Task: estimate the RPBE result for normal spinel MgIn₂S₄.
Answer: ΔHf -0.8 eV atom⁻¹

Task: estimate the PBE+D3(BJ) result for BiSbSTe₂ (C2/m, no. 12).
Answer: ΔHf -0.2 eV atom⁻¹

Task: estimate the PBE result for L12 CuAu₃ (remark: doubtful: it includes the strain energy of another functional's geometry).
Answer: ΔHf 0.0 eV atom⁻¹
As measured, CuAu3 (phase not stated) has a formation enthalpy of -16.1 kJ/mol (298 K).

Q: What does PET-OMat-S (machine-learned potential) give for MnFe3Pt5Ni7 (P2)?
A: The ΔHf is -0.2 eV atom⁻¹.

Q: What does LDA give for Sb2S3 (C2/m)?
A: The ΔHf is -0.3 eV atom⁻¹.
Experiment gives Sb2S3 (amorphous) a formation enthalpy of -35.2 kcal/mol (298 K, orange form).

Task: estimate the revPBE result for KHg₂ (Imma, no. 74).
Answer: ΔHf -0.3 eV atom⁻¹
Experiment gives it a formation enthalpy of -20 kcal/mol, or -0.289 eV/atom (298 K).

Task: estimate the PBE result for Fe2GaAs (P21) (remark: doubtful: it includes the strain energy of another functional's geometry).
Answer: ΔHf 0.0 eV atom⁻¹

Q: What does LDA give for TiNbO₄ (P4̄2₁m, no. 113)?
A: The ΔHf is -3.2 eV atom⁻¹.

Task: estimate the LDA result for GeSc2Te4 (I-4m2).
Answer: ΔHf -0.8 eV atom⁻¹

Task: estimate the PBE result for a sheet of MoOS (P4/nmm) (1 layer) (remark: doubtful: it includes the strain energy of another functional's geometry).
Answer: ΔHf -0.8 eV atom⁻¹

Task: estimate the PBEsol result for ordered Zn₀.₅Cd₀.₅SiO₃ (Cm, no. 8).
Answer: ΔHf -2.1 eV atom⁻¹

Q: What does PET-OMat-S (machine-learned potential) give for In2Sb2SeTe5 (Cm)?
A: The ΔHf is -0.2 eV atom⁻¹.

Q: What does PBE give for FeB-type YPt (remark: doubtful: it includes the strain energy of another functional's geometry)?
A: The ΔHf is -1.2 eV atom⁻¹.
In experiments on YPt (Pnma), the formation enthalpy is -208 kJ/mol, or -1.078 eV/atom (powder, direct synthesis calorimetry at 1473 K).

Task: estimate the LDA result for ScGeBiTe4 (R3m).
Answer: ΔHf -0.5 eV atom⁻¹

Q: What does PET-OMat-S+D3(BJ) (machine-learned potential) give for cubic spinel Ge₃N₄?
A: The ΔHf is -0.1 eV atom⁻¹.
Measurements on Ge3N4 (phase not stated) find a formation enthalpy of -15.7 kcal/mol, or -0.0973 eV/atom (298 K).

Q: What does rev-vdW-DF2 give for ScGe₂SbS₅ (P3m1, no. 156)?
A: The ΔHf is -0.8 eV atom⁻¹.

Task: estimate the PBEsol result for YNiPt4 (Cmmm).
Answer: ΔHf -0.6 eV atom⁻¹

Q: What does optB88-vdW give for a freestanding sheet of TiSnSe₄ (P2/m, no. 10) (1 ML)?
A: The ΔHf is -0.6 eV atom⁻¹.

Task: estimate the SevenNet-0+D3(BJ) (machine-learned potential) result for Hf₃S₅Se (Cm, no. 8).
Answer: ΔHf -1.6 eV atom⁻¹

Task: estimate the LDA result for ordered Sn₀.₅Ge₀.₅S₀.₅Se₀.₅ (Pmc2₁, no. 26).
Answer: ΔHf -0.3 eV atom⁻¹

Q: What does PBEsol give for Y3ScB8 (P6/mmm)?
A: The ΔHf is -0.7 eV atom⁻¹.

Task: estimate the LDA result for TaNb₂V₃N₆ (P31m, no. 157).
Answer: ΔHf -1.3 eV atom⁻¹

Task: estimate the PET-MAD-S 1.6 (machine-learned potential) result for ordered Al₀.₃₇₅In₀.₁₂₅Ga₀.₅As (P3m1, no. 156).
Answer: ΔHf -0.5 eV atom⁻¹

Q: What does r²SCAN+D3(BJ) give for Sn2Ge2S7Se (P3m1) (remark: doubtful: it includes the strain energy of another functional's geometry)?
A: The ΔHf is -0.4 eV atom⁻¹.

Q: What does PBEsol give for α-quartz SiO2 (P3121) (remark: doubtful: it includes the strain energy of another functional's geometry)?
A: The ΔHf is -2.9 eV atom⁻¹.
Measurements on SiO2 (P3121) find a formation enthalpy of -910.94 kJ/mol (alpha quartz).

Q: What does PBE+D3(BJ) give for a freestanding sheet of BiSb₃S₃Te₃ (Cm, no. 8) (1 ML)?
A: The ΔHf is -0.1 eV atom⁻¹.

Q: What does vdW-DF-cx give for GeCSi₆O₁₆ (P4̄, no. 81) (remark: doubtful: it includes the strain energy of another functional's geometry)?
A: The ΔHf is -2.5 eV atom⁻¹.

Q: What does r²SCAN+D3(BJ) give for Bi4Sb4TeSe11 (Pm) (remark: doubtful: it includes the strain energy of another functional's geometry)?
A: The ΔHf is -0.3 eV atom⁻¹.

Q: What does MACE-MPA-0 (machine-learned potential) give for beta-AlGaO3 (C2/m)?
A: The ΔHf is -2.6 eV atom⁻¹.

Q: What does SevenNet-0 (machine-learned potential) give for In₂BiGaO₆ (R3, no. 146)?
A: The ΔHf is -1.5 eV atom⁻¹.

Task: estimate the PBE result for CoAg (P6̄m2, no. 187).
Answer: ΔHf 0.4 eV atom⁻¹

Task: estimate the PET-OMat-S (machine-learned potential) result for W2MoSi6 (C222).
Answer: ΔHf -0.3 eV atom⁻¹